formula & symmetry & system & method & remark & result & experiment \\
\hline
Sr$_{2}$CoTeO$_{6}$ & No. 87 & - & PW91+U & - & largest on-site spin moment 2.662 μ_B & Sr2CoTeO6 (P21/c): ordered moment = 2.15 μB (for Co, 2.9 K, neutron powder diffraction) \\
TiIrBr6 & C2 & - & HSE & - & largest on-site spin moment 0.897 μ_B & - \\
NaMnO$_{2}$ (sodium manganese dioxide) & No. 2 & under uniaxial strain of +1% in the [001] direction & PBE+U & - & largest on-site spin moment 3.855 μ_B & unstrained NaMnO2 (P-1): ordered moment = 2.92 μB (for Mn, neutron powder diffraction) \\
Gd$_{4}$GeSb$_{7}$ & No. 1 & - & PBE+U & - & largest on-site spin moment 6.930 μ_B & - \\
Zr3Ru2FeAs3 & Ima2 & - & GGA-PBE & - & largest on-site spin moment 1.950 μ_B & - \\
Co$_{2}$SnPO$_{7}$ & No. 8 & - & r²SCAN & - & largest on-site spin moment 2.910 μ_B & - \\
Pb$_{2}$V$_{4}$O$_{9}$F$_{2}$ & No. 12 & - & PBE+U & - & largest on-site spin moment 1.020 μ_B & - \\
EuSr2AlBi3 & Cmce & - & PBE+U & - & largest on-site spin moment 6.750 μ_B & - \\
Ca$_{6}$CoNiTi$_{2}$O$_{12}$ & No. 155 & - & GGA-PBE & - & largest on-site spin moment 2.468 μ_B & - \\
Mn$_{2}$P$_{2}$S$_{3}$Se$_{3}$ & No. 146 & biaxially strained by +2% in the (0001) plane & vdW-DF-cx & - & largest on-site spin moment 4.261 μ_B & unstrained MnPS1.5Se1.5 (alloy, layered rhombohedral, MnPSe3 type, R-3): ordered moment = 4.37 μB (for Mn, 15 K, neutron magnetic PDF) \\
K$_{2}$Co$_{2}$B$_{2}$O$_{7}$ & No. 163 & - & r²SCAN & - & largest on-site spin moment 2.990 μ_B & - \\
Mn$_{3}$TeO$_{6}$ (manganese orthotellurate) & No. 148 & ε$_{biax}$ = -2.25% in the (11$\bar{2}$0) plane, all other strains zero & r²SCAN & not the ground state & largest on-site spin moment 4.526 μ_B; elastic strain energy 13.13 meV/atom; half-trace of the in-plane stress tensor (compression negative) -7.818 GPa & - \\
K$_{6}$MnSe$_{4}$ & No. 186 & ferromagnetically ordered & r2SCAN0 & - & largest on-site spin moment 4.484 μ_B & - \\
Y$_{2}$LuMn$_{3}$O$_{9}$ & No. 185 & - & PBE+U & - & largest on-site spin moment 3.850 μ_B & - \\
ordered MnSe$_{0.5}$Te$_{0.5}$ & No. 187 & biaxially strained by -0.5% in the (11$\bar{2}$0) plane & GGA-PBE & - & largest on-site spin moment 3.876 μ_B; elastic strain energy 0.460 meV/atom; half-trace of the in-plane stress tensor (compression negative) -0.486 GPa & - \\
RbScCuN$_{2}$ & No. 115 & - & HSE & - & largest on-site spin moment 0.440 μ_B & - \\
Ti$_{3}$VO$_{8}$ & No. 115 & under uniaxial strain of -1.5% in the [001] direction & LDA & - & largest on-site spin moment 1.001 μ_B & - \\
H$_{12}$CuSnN$_{2}$O$_{6}$ & No. 2 & biaxially strained by +1.5% in the (100) plane & PBEsol+D3(BJ) & - & largest on-site spin moment 0.593 μ_B & - \\
VAlO3 & R-3 & - & HSE & - & largest on-site spin moment 1.857 μ_B & - \\
LiCoGe2O6 & C2/c & - & r²SCAN & - & largest on-site spin moment 3.070 μ_B & - \\
Ag$_{14}$Fe$_{2}$O$_{9}$ & No. 147 & - & PBE+U & - & largest on-site spin moment 4.160 μ_B & - \\
K2Cr6O13 & C2/m & - & PBE+U & - & largest on-site spin moment 2.550 μ_B & - \\
Ag$_{2}$CoBi & No. 225 & - & GGA-PBEsol & - & largest on-site spin moment 1.517 μ_B & - \\
HfO$_6$Pb$_2$Ru & P4/mmm & at 6 gigapascals & HSE & doubtful: the cells may be in different spin or electronic states, so their differences needn't come from the stated change & largest on-site spin moment 1.222 μ_B & - \\
RbNiMo2O8 & P-3m1 & - & PBE+U & - & largest on-site spin moment 1.720 μ_B & - \\
Ba$_{3}$CrTaO$_{7}$ & No. 107 & - & r²SCAN & - & largest on-site spin moment 2.800 μ_B & - \\
VMoSe$_{3}$S & No. 156 & under an applied pressure of 1 GPa & HSE & - & largest on-site spin moment 1.117 μ_B & - \\
LiCrPBr & No. 156 & biaxially strained by +4.5% in the (0001) plane & GGA-PBEsol & - & largest on-site spin moment 2.992 μ_B; elastic strain energy 25.41 meV/atom; half-trace of the in-plane stress tensor (compression negative) 5.008 GPa & - \\
NiBr$_{2}$ (nickel(II) bromide) & - & two-dimensional crystal & HSE & - & largest on-site spin moment 1.568 μ_B & - \\
Cu4V3MnO8 & R-3m & - & r²SCAN & - & largest on-site spin moment 4.230 μ_B & - \\
Li$_{2}$Fe$_{2}$F$_{7}$ & No. 44 & - & PBE+U & - & largest on-site spin moment 4.430 μ_B & - \\
CaCoSi$_{2}$O$_{6}$ & No. 15 & under uniaxial strain of -2% in the [010] direction & PBEsol+U & - & largest on-site spin moment 2.652 μ_B & CaCoSi2O6 (C2/c): ordered moment = 3.3 μB (for Co, give or take 0.15, by neutron diffraction, on a powder) \\